PBEsol gives Ga3PAsSb (P3m1, trigonal) (remark: without LO-TO splitting) an ω_max(Γ) of 352 cm-1.
Stillinger-Weber (force field) predicts that HgZnSeTe (I212121, orthorhombic) (under 8 GPa pressure) has a lowest optical-branch frequency at the BZ center (negative for an imaginary mode) of 66.48 cm-1.
r²SCAN gives La4Pt4SbAs3 (Imm2) a theoretical energy gap of 0.00 eV.
r²SCAN predicts that CrCoNi2 (P4/mmm, tetragonal) (remark: without LO-TO splitting) has an ω_max(Γ) of 307 cm-1.
PBEsol predicts that K2TiH5 (P4/mmm, tetragonal) has a formation enthalpy of -0.13 eV/atom.
r²SCAN gives PtNO2F6 (Cmmm, orthorhombic) (under 4.5 GPa pressure) a N(E) within ~0.2 eV of EF of 0.515 states/eV per atom, an electron spin polarization in an energy window around EF of -93.28 % and a maximum local spin moment of 0.408 μB.
PBEsol gives YRhC2 (Amm2, orthorhombic) a θD^el of 478.2 K.
PBEsol gives PbMgCd2Zn2Se6 (Cm, monoclinic) a cell volume per atom of 26.0 Å^3/atom.
HSE06 predicts that Mg3HgTe4 (P-43m, cubic) (+3% [001] uniaxial strain, lateral dimensions fixed) has a theoretical lowest direct band-gap energy E_dir of 1.848 eV, an elastic strain energy of 4.626 meV/atom and a uniaxial stress σ (positive in tension) of 1.435 GPa.
PET-MAD-S 1.6 (machine-learned potential) gives CdThF6 (Fm-3m, cubic) an arithmetic mean of the Voigt and Reuss shear moduli of 18.82 GPa, a Young's modulus E in the Hill approximation of 51.76 GPa, an elastic stiffness constant C11 of 159.8 GPa, an elastic stiffness constant C12 of 23.87 GPa, an elastic stiffness constant C44 of 4.77 GPa and a Poisson's ratio (Voigt–Reuss–Hill average) of 0.375.
GFN1-xTB (tight binding) gives carbon (R-3m, rhombohedral) (+1.2% axial strain in the [0001] direction) a cell volume per atom of 8.7 Å^3/atom. When unstrained C (Fd-3m) is measured, the volume is 5.67 Å³/atom (293 K, diffraction).
HSE06 gives Be2Hg4TeSe5 (Cm) (-4.5% biaxial strain in the (001) plane, other dimensions held) (remark: without LO-TO splitting) an ω_max(Γ) of 566 cm-1.